Calculated properties

Crystal	Space group	Method	Remark	Theoretical energy gap [eV]	observed
AgCdGaTe3	I-42d	HSE06	-	1.20	-
Cu4SiP8	No. 88	PBEsol	-	1.19	-
Ho2CuSi4O12	No. 2	HSE06	4f levels left out	4.52	-
Pb27TiSn8Te36	Pmm2	r2SCAN+rVV10	-	0.23	-
forsterite (dimagnesium silicate)	No. 62	DD-r2SCANH	-	8.98	band gap = 8.8 eV (forsterite, 298 K, approximate value)
DyBiSe3	No. 160	HSE06+D3	4f levels left out	1.43	-
Sr2Ti3Ta4O18	No. 14	an optimally tuned hybrid with spin-orbit coupling	-	5.08	-
Cu2CdSnSe4	Pmn21	HSE06	-	0.66	Cu2CdSnSe4 (I-42m): band gap = 0.89 eV
Cu2InAlSe2S2	C2	HSE06	-	1.74	-
LaBiO2I2	No. 99	HSE06	-	2.39	-
V3Si2O8	Cmce	HSE06	-	1.77	-
Pt2Cd	No. 227	r2SCAN+rVV10	-	0.00	-